With WC, we obtain for the (11-20) surface of TiTa2Ru4Al (R-3m) (8.7 Å film) a calculated band gap E_g of 0.00 eV.

Calculations on Sc2N (P63mc) with DFT-PBEsol yield a lowest zone-center optical phonon frequency (negative if imaginary) of 55.12 cm-1.

With DFT-HSE06, we obtain for La substituting for Ca in CaPd4P2 (P42/mnm) (1 in 4) a N(E) within ~0.4 eV of E_F of 0.336 states/eV per atom.

Calculations on a neutral Sn vacancy in ordered Sn0.2Ge0.2Si0.6 (No. 12) (30-atom cell, chemical potentials of the pure elements) with DFT (LDA) yield a defect formation energy of 1.73 eV.

Calculations on the NaMoF6(001) surface (No. 225) (film thickness 12.5 Å) with CHGNet 0.3.0 (machine-learned potential) yield a surface energy γ of 0.09 J/m².

Calculations on a neutral Zr vacancy in a sheet of HfZrS4 (24-atom cell) with DFT-r2SCAN yield an ionization potential of 6.63 eV.

With DFT-PBEsol, we obtain for the ordered Mg0.25Zn0.75S(010) surface (No. 8) (film thickness 7.7 Å) a surface energy γ of 0.49 J/m².

With DFT-HSE06, we obtain for the (001) surface of LaYBi (I4/mmm) (8.9 Å film) a N(E) within ~0.2 eV of E_F of 0.703 states/eV per atom.

Calculations on the CoNi(010) surface (No. 62) (film thickness 7.9 Å) with AM05 yield a N(E) within ~0.2 eV of E_F of 1.189 states/eV per atom, an electron spin polarization in an energy window around E_F of -75.07 % and a largest local magnetic moment (spin contribution) of 1.778 μB.

With HLE16, we obtain for the Nb2Co2GaSb(110) surface (No. 122) (film thickness 8.2 Å) a work function Φ of 4.45 eV.

Calculations on InSn3 (No. 139) with DFT-r2SCAN (remark: doubtful: it relaxed to a cell whose proportions differ from the given one's by over 8%) yield a formation enthalpy of 0.18 eV per atom.

With DFT-PBEsol, we obtain for the (100) surface of Ba2Cu3Se2O2 (I4/mmm) (8.0 Å film) (remark: doubtful) a N(E) within ~0.2 eV of E_F of 0.267 states/eV per atom.

Calculations on a neutral Sc-on-Ga antisite in Sc2CuGa2 (P4/mbm) (30-atom cell) with DFT-PBEsol yield a N(E) within ~0.4 eV of E_F of 0.633 states/eV per atom.

Calculations on Fe replacing Ga in hexagonal InGaO3 (No. 194) (1-in-6 replacement) with DFT-PBEsol yield a total spin magnetic moment of the cell of 4.999 μB and a largest local magnetic moment (spin contribution) of 3.918 μB.

With r2SCAN+D3(BJ), we obtain for Ga5PAs3Sb (No. 44) (remark: doubtful: it includes the strain energy of another functional's geometry) a formation enthalpy of -0.38 eV per atom.

Calculations on the (100) surface of LaRuIrP2 (P4/nmm) (8.4 Å film) with DFT-HSE06 yield a N(E) within ~0.2 eV of E_F of 0.418 states/eV per atom.

Calculations on Cu replacing Ni in Rh2PtNi (No. 123) (1-in-8 replacement) with DFT-r2SCAN yield a substitutional energy of 0.17 eV.

With optB88-vdW, we obtain for Ca replacing Y (5-fold site) in Y5Co2Si (No. 69) (1-in-20 replacement) (remark: doubtful: it includes the strain energy of another functional's geometry) a substitutional energy of 0.49 eV.

With PBEsol+D3(BJ), we obtain for a neutral O vacancy (site 5 of 5) in H2CuSeO5 (P-1) (36-atom cell) (remark: doubtful) a total spin magnetic moment of the cell of 2 μB and a largest local magnetic moment (spin contribution) of 0.611 μB.

With MACE-MPA-0 (machine-learned potential), we obtain for Co3Ag2Cu3 (No. 156) a bulk modulus B of 129 GPa.

With HISS, we obtain for the CdSiPAs(010) surface (No. 9) (film thickness 8.1 Å) a CBM depth below vacuum of 4.13 eV.

With DFT-r2SCAN, we obtain for the Ta2VRu5(100) surface (No. 55) (film thickness 5.3 Å) a mean nearest-neighbour (NN) spacing of 2.445 Å, a film thickness (nucleus to nucleus) of 4.035 Å and a separation of the closest pair of atoms of 2.378 Å.

Calculations on a neutral P vacancy (site 2 of 5) in In3Al3P5As (P1) (24-atom cell, from the pure elements) with DFT (LDA) (remark: doubtful: it includes the strain energy of another functional's geometry) yield a defect formation energy of 3.10 eV.

With TM, we obtain for Ta replacing Ti in TiIrZn2 (No. 216) (1-in-8 replacement) (remark: doubtful: it includes the strain energy of another functional's geometry) a substitutional energy of 0.61 eV.

Calculations on the ordered Cd0.6Hg0.4Te(100) surface (No. 44) (film thickness 4.6 Å) with DFT-PBEsol yield a CBM depth below vacuum of 3.53 eV.

With HISS, we obtain for the RuNi(11-20) surface (No. 156) (film thickness 6.6 Å) (remark: doubtful: it includes the strain energy of another functional's geometry) a surface energy γ of 2.97 J/m².

Calculations on Te replacing Hg in zinc blende HgSe (1-in-27 replacement) with MS1 yield a calculated occupied-unoccupied gap of 0.000 eV.

Calculations on the Hf4CuZn(110) surface (No. 123) (film thickness 4.5 Å) with TM yield a work function Φ of 4.22 eV.

Calculations on P replacing N (site 2 of 2) in MgCN2 (No. 62) (1-in-16 replacement) with DFT-HSE06 yield a substitutional energy of 3.43 eV.

Calculations on the (100) surface of Mg6AuGa (I4/mmm) (12.3 Å film) with DFT-r2SCAN yield a work function Φ of 3.85 eV.

With rigid-ion Morse (force field), we obtain for stishovite (SiO2) a polycrystalline shear modulus in the Voigt-Reuss-Hill approximation of 144.5 GPa, an E_VRH of 373.1 GPa, an elastic tensor component C11 of 458.1 GPa, an elastic tensor component C12 of 127.2 GPa, an elastic tensor component C13 of 247.6 GPa and an elastic tensor component C33 of 601.7 GPa. Experiment gives SiO2 (P42/mnm) a shear modulus of 220 GPa (ultrasonic sound velocities), a Young's modulus of 536.2 GPa (single crystal, Hill average of measured single-crystal constants), a C11 of 453 GPa (stishovite (rutile structure), 298 K), a C12 of 211 GPa (stishovite (rutile structure), 298 K), a C13 of 203 GPa (stishovite (rutile structure), 298 K) and a C33 of 776 GPa (stishovite (rutile structure), 298 K).

Calculations on the Fe2Ir3Zn(110) surface (No. 123) (film thickness 3.8 Å) with DFT-PBEsol yield a surface energy γ of 2.89 J/m².